Te at the Ca position (TeCa) in CaGeO₃ perovskite in Pnma, #62 (substitution level 1/8) was studied in HISS+SOC, where its calculated largest energy gap near the Fermi level equals 2.997 eV and its calculated energy separation between the highest filled and lowest empty states equals 1.302 eV.
Li₂RaGeSe₄ in I4̄2m, #121 was studied in MS-PBEl, where its calculated largest energy gap near the Fermi level equals 1.941 eV and its calculated energy separation between the highest filled and lowest empty states equals 1.941 eV.
Within optB86b-vdW+U, Fe at the Cd position (FeCd) in α-CdP₂ (25% Fe substitution) is found to have a calculated largest energy gap near the Fermi level of 0.911 eV and a calculated energy separation between the highest filled and lowest empty states of 0.911 eV. In experiments on undoped CdP2 (phase not stated), the band gap is 2.02 eV.
S at the Se position (SSe) (next to 3 Sb) in Sn₂Sb₂Se₅ in P3̄m1, #164 (20% S substitution) was studied in TPSS, where its calculated largest energy gap near the Fermi level equals 0.286 eV and its calculated energy separation between the highest filled and lowest empty states equals 0.286 eV.
Within HSE06, Au at the Zn position (AuZn) in BaLa₂ZnO₅ in I4/mcm, #140 (substitution level 1/4) is found to have a calculated largest energy gap near the Fermi level of 2.680 eV, a calculated energy separation between the highest filled and lowest empty states of 1.427 eV, a total spin magnetic moment of the cell of 1 Bohr magnetons and a maximum site-projected spin moment of 0.293 Bohr magnetons. Experiment gives BaLa2ZnO5 (I4/mcm) an optical gap of 4.7 eV (roughly, from a Tauc plot for an indirect gap, at an unstated temperature, by diffuse reflectance, on a powder).
Within TPSS, double perovskite Ba₂InSbO₆ is found to have a calculated largest energy gap near the Fermi level of 1.110 eV and a calculated energy separation between the highest filled and lowest empty states of 1.110 eV.
Within LDA, CsMgTlF4 in I4mm is found to have a calculated largest energy gap near the Fermi level of 4.231 eV and a calculated energy separation between the highest filled and lowest empty states of 4.231 eV.
Te at the Br position (TeBr) in Ba₂HgO₂Br₂ in C2/m, #12 (substitution level 1/8) was studied in PBEsol0, where its calculated largest energy gap near the Fermi level equals 2.360 eV, its calculated energy separation between the highest filled and lowest empty states equals 1.768 eV, its total spin magnetic moment of the cell equals 1 Bohr magnetons and its maximum site-projected spin moment equals 0.575 Bohr magnetons.
Within HSE06, a neutral F vacancy defect (VF) (next to 1 Ca, 8 F, 1 Na and 2 Y) in NaCaYF₆ in P3, #143 (27-atom host supercell) is found to have a calculated largest energy gap near the Fermi level of 6.509 eV, a calculated energy separation between the highest filled and lowest empty states of 1.762 eV, a total spin magnetic moment of the cell of 1 Bohr magnetons and a maximum site-projected spin moment of 0.159 Bohr magnetons.
Within GGA-PBEsol, Mo at the Ga position (MoGa) in InGaS₃ in P6₁, #169 (substitution level 1/6) is found to have a calculated largest energy gap near the Fermi level of 1.022 eV and a calculated energy separation between the highest filled and lowest empty states of 0.039 eV. Measurements on undoped InGaS3 (P61) find a band gap of 2.73 eV (imaging spectroscopic ellipsometry).
Br at the Cl position (BrCl) (site 1 of 2) in Fr₂TaSCl₅ in I4mm, #107 (substitution level 1/20) was studied in B3LYP, where its calculated largest energy gap near the Fermi level equals 3.771 eV and its calculated energy separation between the highest filled and lowest empty states equals 3.771 eV.
ZnBiInS₄ in Imma, #74 was studied in RS-DDH, where its calculated largest energy gap near the Fermi level equals 1.264 eV and its calculated energy separation between the highest filled and lowest empty states equals 1.264 eV.
In at the vanadium position (In_V) in tetragonal LaVO₄ (substitution level 1/6) was studied in HSE06 (remark: doubtful: the cells may be in different spin or electronic states, so their differences needn't come from the stated change), where its calculated largest energy gap near the Fermi level equals 3.993 eV. Experimentally, undoped LaVO4 (monoclinic monazite, P21/c) has a band gap of 3.5 eV (powder).
ScGa3Al2N6 in R3 was studied in r²SCAN, where its calculated largest energy gap near the Fermi level equals 3.163 eV and its calculated energy separation between the highest filled and lowest empty states equals 3.163 eV.
Within HSE06+SOC, orthorhombic Ba2SiO4 in Pnma is found to have a calculated largest energy gap near the Fermi level of 6.450 eV and a calculated energy separation between the highest filled and lowest empty states of 6.450 eV.
Within HSE06, Zn at the Cd position (ZnCd) (site 1 of 2) in Cd₂HgTe₃ in Pmn2₁, #31 (substitution level 1/8) is found to have a calculated largest energy gap near the Fermi level of 0.893 eV and a calculated energy separation between the highest filled and lowest empty states of 0.893 eV.
Within LDA, Sb at the Cd position (SbCd) (site 2 of 2) in ordered Cd₀.₇₅Zn₀.₂₅Se in Amm2, #38 (substitution level 1/12) is found to have a calculated largest energy gap near the Fermi level of 0.796 eV and a calculated energy separation between the highest filled and lowest empty states of 0.000 eV.
A neutral Ga interstitial in In2GaAl5N8 in Cm (32-atom cell) was studied in B3LYP (remark: doubtful), where its calculated largest energy gap near the Fermi level equals 1.278 eV, its total spin magnetic moment of the cell equals 0.500 Bohr magnetons and its maximum site-projected spin moment equals 0.029 Bohr magnetons.
Within HSE06, a neutral V vacancy in BaV2O6 in C2/m (27-atom cell) (remark: doubtful) is found to have a calculated largest energy gap near the Fermi level of 1.936 eV.
Within r²SCAN, a neutral Se vacancy (site 3 of 3) in Cd5HgSSe5 in R3 (24-atom cell) is found to have a calculated largest energy gap near the Fermi level of 0.898 eV and a calculated energy separation between the highest filled and lowest empty states of 0.898 eV.
Within HSE06, neutral antisite Mn on the Co sublattice (MnCo) in Co₂Mn₃O₈ in C2/m, #12 (26-atom host supercell) is found to have a calculated largest energy gap near the Fermi level of 2.089 eV, a calculated energy separation between the highest filled and lowest empty states of 2.089 eV, a total spin magnetic moment of the cell of 4 Bohr magnetons and a maximum site-projected spin moment of 4.192 Bohr magnetons.
YInAl₂N₄ in I4̄, #82 was studied in sX-LDA, where its calculated largest energy gap near the Fermi level equals 2.585 eV and its calculated energy separation between the highest filled and lowest empty states equals 2.585 eV.
A neutral Pb vacancy in LiZrRhPb in F-43m (32-atom cell) was studied in r²SCAN, where its calculated largest energy gap near the Fermi level equals 0.744 eV and its calculated energy separation between the highest filled and lowest empty states equals 0.000 eV.
Within GW (G0W0 from r²SCAN), Cu at the Mo position (CuMo) in ZrMo₂O₈ in P3̄m1, #164 (16.7% Cu substitution) is found to have a calculated largest energy gap near the Fermi level of 2.379 eV and a calculated energy separation between the highest filled and lowest empty states of 0.900 eV.